evGW0 run on scheelite-type PbMoO4, structure from r2SCAN relaxation finished: computed electronic band gap = 4.7 eV
HSE06 hybrid DFT run on rock-salt YN (Fm-3m), structure from r2SCAN relaxation finished: computed electronic band gap = 1.1 eV; vs measured: band gap 1.5 eV
revPBE+D3 run on alpha-Sr3(PO4)2 finished: computed electronic band gap = 5.7 eV
vdW-DF2 run on jeppeite (K2Ti6O13) finished: computed electronic band gap = 2.7 eV; vs measured: band gap 3.5 eV (powder)
r²SCANh run on OsSb2 (Pnnm) finished: computed electronic band gap = 0.9 eV; vs measured: band gap 0.2 eV
r²SCANh run on rhombohedral TiF3 (R-3c) finished: computed electronic band gap = 1.7 eV
DD-RSH-CAM with spin-orbit coupling run on Hg7InS6Cl5 (P-1), cell and ions relaxed in r2SCAN+rVV10 finished: computed electronic band gap = 3.1 eV; vs measured: Hg7InS6Cl5 (triclinic): band gap 2.54 eV
evGW0 run on ZnB12O14(OH)10 (P21/c), on the r2SCAN+rVV10 structure finished: computed electronic band gap = 9.9 eV
MS2 run on monazite-type SrSeO4 finished: computed electronic band gap = 4.3 eV
B3LYP run on neighborite (NaMgF3) finished: computed electronic band gap = 9.4 eV
mBJ run on matlockite-type LaOCl, structure from r2SCAN relaxation finished: computed electronic band gap = 4.6 eV
PBEsol with its own U and V run on gamma-WO3, structure from r2SCAN relaxation finished: computed electronic band gap = 2.3 eV; vs measured: band gap 2.75 eV
G0W0 from PBE run on YCd4O(BO3)3 (Cm), structure from r2SCAN relaxation finished: computed electronic band gap = 4.0 eV
HSE06 hybrid DFT run on bixbyite-type Tm2S3 (remark: 4f levels left out) finished: computed electronic band gap = 3.2 eV; vs measured: Tm2S3 (cubic): band gap 2.43 eV
CAM-B3LYP run on Cs2HgSn3S8 (P212121), on the r2SCAN+rVV10 structure finished: computed electronic band gap = 5.2 eV; vs measured: band gap 2.72 eV (orthorhombic)
B3LYP run on Cs5P5Se12 (P-4), cell and ions relaxed in r2SCAN+rVV10 finished: computed electronic band gap = 2.6 eV; vs measured: optical gap 2.17 eV (approximate, absorption edge)
DFT (PBEsol) run on KVO3 (Pbcm) finished: computed electronic band gap = 3.0 eV; vs measured: band gap 3.1 eV (powder, 295 K, diffuse reflectance)
AM05 run on schafarzikite (FeSb2O4) finished: computed electronic band gap = 0.1 eV
vdW-DF-cx run on body-centered tetragonal NbO2 (I41/a) finished: computed electronic band gap = 0.4 eV; vs measured: band gap 0.88 eV
HSE06 hybrid DFT run on Bi7O5F11 (C2) (remark: it relaxed far from the starting structure) finished: computed electronic band gap = 5.3 eV; vs measured: band gap 4.05 eV (UV-vis diffuse reflectance)
B3LYP run on NaGe3P3 (Pmc21) finished: computed electronic band gap = 2.3 eV; vs measured: band gap 2.06 eV (powder, diffuse reflectance)
HSE06 hybrid DFT run on Y-CsSnI3 finished: computed electronic band gap = 2.7 eV
r²SCAN0 run on chalcopyrite AgGaS2, structure from r2SCAN relaxation finished: computed electronic band gap = 3.2 eV; vs measured: band gap 2.55 eV (chalcopyrite)
HSEsol run on half-Heusler TiNiSn finished: computed electronic band gap = 0.6 eV
BLYP run on CsMnBr3 (P63/mmc) finished: computed electronic band gap = 2.1 eV
DD-RSH-CAM with r²SCAN's spin-orbit coupling run on Cs2SnP2Se6 (P21/c), cell and ions relaxed in r2SCAN+rVV10 finished: computed electronic band gap = 3.3 eV; vs measured: band gap 2.06 eV (monoclinic)
r²SCANh run on tolbachite (CuCl2) finished: computed electronic band gap = 2.4 eV
HSE06 hybrid DFT run on Tl2CeP2S7 (P21/c), cell and ions relaxed in r2SCAN+rVV10 finished: computed electronic band gap = 3.1 eV
HISS run on rock-salt MnO (Fm-3m), DFT+U geometry obtained with the r2SCAN functional finished: computed electronic band gap = 4.0 eV; vs measured: band gap 3.7 eV
r²SCAN0 run on olivine-type Cd2GeO4 (Pnma) finished: computed electronic band gap = 4.0 eV; vs measured: band gap 3.15 eV (indirect)
optB86b-vdW run on antifluorite K2S finished: computed electronic band gap = 2.3 eV
HSE06 hybrid DFT run on rock-salt KCl (Fm-3m) finished: computed electronic band gap = 6.4 eV; vs measured: band gap 8.5 eV